DFT results

Q: What does DFT (LDA) give for Ca1 O1 (at 4 GPa)?
A: The cell volume per atom is 12.7 Å3/atom.
When Ca1 O1 (Fm-3m) at ambient pressure is measured, the volume is 13.94 Å³/atom (298 K, diffraction).

Task: estimate the DFT (LDA) result for tetragonal Al1 B1 N2 [P-4m2].
Answer: theoretical minimum vertical band gap 3.039 eV